Benchmark for C4H2ClN3O2 (Pna21)

Volume. Calculations give 11.63 Å³/atom with r2SCAN+rVV10. Experiment gives 12.69 Å³/atom (293 K, diffraction).